DFT results

PBE run on VWMn₂ (Fm3̄m) finished: total magnetic moment per atom = 0.0 μ_B/atom
r²SCAN+rVV10 run on CsPbScO4 (P21/m) finished: bulk modulus B = 64 GPa
GW (G0W0@r²SCAN) run on K2Sc2GeSe5 (R3m), start: r²SCAN finished: calculated Eg = 2.3 eV
r²SCAN+U+rVV10 run on MnTcO₃ (Pnma) finished: calculated Eg = 0.8 eV
r²SCAN run on LiHgMoO₄ (P1̄) finished: density = 5.71 g cm⁻³, cohesive energy of the solid = 4.54 eV atom⁻¹
the Hubbard-I limit (on PBEsol, with multiplets scaled as the lanthanides' are) run on USbN (P4/nmm) finished: valency of the f-element ion within the Hubbard-I approximation = 4, valence-band-to-f charge-transfer energy in the Hubbard-I approximation = 1.4 eV
r²SCAN+rVV10 run on demicheleite-(I) (BiSI) finished: volume per atom = 31 A^3/atom [observed: volume = 29.62 Å³/atom (diffraction)]
r²SCAN+rVV10 run on BiSiS₃ (P2₁/c) finished: volume per atom = 23 A^3/atom
PBE run on ZnNiMn₂F₈ (Immm) finished: volume per atom = 13 A^3/atom
PBEsol run on TiCo (Pm3̄m) finished: volume per atom = 13 A^3/atom
r²SCAN run on Ba₂ScPaO₆ (Fm3̄m) finished: density = 6.85 g cm⁻³, cohesive energy of the solid = 6.80 eV atom⁻¹
r²SCAN run on GdNb3Te6 (Cm) (remark: the magnetic order is undecided) finished: total magnetic moment per atom = 0.0 μ_B/atom
r²SCAN run on Cs2Se (Pnma) finished: density = 4.26 g cm⁻³, energy above the convex hull of competing phases = -179 meV atom⁻¹, cohesive energy of the solid = 2.58 eV atom⁻¹ [observed: Cs2Se (phase not stated): density = 4.39 g/cm³ (pycnometric), cohesive energy = 2.85 eV per atom (heats of formation)]
r²SCAN run on La₂HgSb₄ (P4̄m2) finished: volume per atom = 30 A^3/atom
r²SCAN run on BaBiScHfO₆ (F4̄3m) finished: total magnetic moment per atom = 0.0 μ_B/atom
HSEsol run on CsAlTeS (Cc) finished: calculated smallest direct band-gap energy Eg,dir = 3.83 eV, density = 3.71 g cm⁻³, energy above the convex hull of competing phases = 13 meV atom⁻¹
r²SCAN run on Zr2Ti6Ta (P6/mmm) finished: E_f = 0.1 eV atom⁻¹
PBE run on La₂HgMnO₆ (P2₁/c) finished: E_f = -2.3 eV atom⁻¹
r²SCAN run on KNaMn₄As₄ (P4/mmm) finished: density = 4.50 g cm⁻³, cohesive energy of the solid = 3.22 eV atom⁻¹, Fermi-level density of states = 0.25 per eV per atom
r²SCAN run on Li₃In₂AlSn₃ (P3m1) finished: total magnetic moment per atom = 0.0 μ_B/atom
r²SCAN run on TiAs₂ (Pnma) finished: E_f = -0.7 eV atom⁻¹
PBE run on LiTaOsSi (F4̄3m) finished: E_f = -0.5 eV atom⁻¹
HSE06 run on BiCuS2 (P-3m1) finished: calculated Eg = 1.0 eV [observed: BiCuS2 (Pnma): band gap = 1.65 eV (approximate value)]
r²SCAN run on HfMnP (Pnma) finished: bulk modulus B = 177 GPa